Compound  Space group  expt.  Method  Shear modulus G [GPa]  Elastic modulus (E) [GPa]
CaPo  Fm-3m  -  r2SCAN  23  57
defect chalcopyrite ZnGa₂S₄  I4̄, No. 82  -  r2SCAN+rVV10  33  82
ordered BeGe₀.₅Si₀.₅N₂  Pc, No. 7  -  r2SCAN  171  409
PdTi₂Se₄  C2/m, No. 12  -  r2SCAN+rVV10  35  91
SrGa4O7  C2/c  -  r2SCAN+rVV10  36  98
D88 Ti₅Si₃  -  shear modulus 96 GPa (single crystal, Hill average of elastic constants measured by resonance), Young's modulus 234 GPa (single crystal, Hill average of elastic constants measured by resonance)  r2SCAN  103  250
ordered GeTe₀.₈₇₅Se₀.₁₂₅  R3m, No. 160  -  r2SCAN+rVV10  28  66
BiCuPtS3  P212121  -  r2SCAN  27  71
Zr₆C₅  C2/m, No. 12  -  r2SCAN  147  352
MgZnSnO₄  P4₁22, No. 91  -  r2SCAN+rVV10  75  194
VWMnCo₉  R3m, No. 160  -  r2SCAN  61  167
Hf₂MoPd  P4/mmm, No. 123  -  r2SCAN  61  163
BiScSe₃  Pnma, No. 62  -  r2SCAN+rVV10  20  51
Zr₉Co₇In₁₄  Fm3̄m, No. 225  -  r2SCAN  56  142
Y₂Cu₁₇  R3̄m, No. 166  -  r2SCAN  47  127
Sc5HfN4  C2/m  -  r2SCAN  100  246
Ca3Pd2Bi3  Cmcm  -  r2SCAN  25  66
BaAu₁₀Pb  Pmmm, No. 47  -  r2SCAN  23  65
Sc₃CoSi₂  Pnma, No. 62  -  r2SCAN  51  128
Zr2ZnN  P63/mmc  -  r2SCAN  81  203
ZrO2  P21/m  ZrO2 (monoclinic, P21/c): shear modulus 97 GPa (polycrystal, extrapolated to zero porosity); ZrO2 (phase not stated): Young's modulus 210 GPa (ceramic, sintered)  r2SCAN  74  193
PbAu2F8  P-1  -  r2SCAN+rVV10  14  38
fcc Ir  Fm-3m  shear modulus 221 GPa (fcc), Young's modulus 517 GPa (polycrystal, annealed)  r2SCAN  239  593
MgTi₃N₄  Cmmm, No. 65  -  r2SCAN  200  478